First-principles data

hexagonal Sc2HfO [#194] | MACE-MPA-0 (machine-learned potential) | formation enthalpy: -1.6 eV atom⁻¹
orthorhombic CsHgZn3As3 [#25] | r2SCAN meta-GGA | formation enthalpy: -0.3 eV atom⁻¹
tetragonal CrNi2Rh [#123] | DFT (PBEsol) | average volume per atom: 12 Å^3/atom
Cd2LaPt [Cmcm] | HSE06 hybrid DFT (remark: without LO-TO splitting) | ω_max(Γ): 143 cm⁻¹
MnCu4Al5 [P4/mmm], -0.75% biaxial strain in the (100) plane | GAM (remark: doubtful) | near-Fermi-level density of states (DOS, window half-width ≈ 0.2 eV): 0.317 states/eV per atom
tetragonal MnPb2 [#140] | r2SCAN meta-GGA (remark: not the ground state; doubtful) | formation enthalpy: 0.1 eV atom⁻¹
orthorhombic zinc germanium diphosphide [#43] | HSE06 hybrid DFT | average volume per atom: 20 Å^3/atom; vs measured: ZnGeP2 (I-42d): volume 20.05 Å³/atom (diffraction)
trigonal La6Mn2InGaS14 [#143], ferromagnetic | rMS-RPBEl | maximum spin magnetic moment on a single atom: 4.350 μ_B
cubic Ta7Ir [#229] | MS-B86bl | average volume per atom: 17 Å^3/atom
trigonal SbAl3N2P2 [#156] | MACE-MPA-0 (machine-learned potential) | average volume per atom: 16 Å^3/atom
hexagonal YAg2Sb [#194] | PET-OMat-S (machine-learned potential) | lowest zone-centre optic mode frequency (negative when imaginary): 59.12 cm⁻¹
orthorhombic CsHg2GaTe4 [#23] | PET-OMat-S (machine-learned potential) | average volume per atom: 42 Å^3/atom
trigonal VWMoSe6 [#156], constrained to the NbWMoSe6 lattice | rVV10 | bulk modulus K: 42 GPa
hexagonal Ti4SnSiC2 [#187], +1% uniaxial deformation along [11-20] | r2SCAN meta-GGA | near-Fermi-level density of states (DOS, window half-width ≈ 0.2 eV): 0.395 states/eV per atom | E(ε) − E(0): 1.057 meV atom⁻¹ | uniaxial stress σ (positive in tension): 2.519 GPa
tetragonal Hf4ZrN4 [#87] | optB88-vdW | near-Fermi-level density of states (DOS, window half-width ≈ 0.2 eV): 0.426 states/eV per atom
orthorhombic Ti5Ta [#38] | HSE06 hybrid DFT | calculated bandgap: 0.0 eV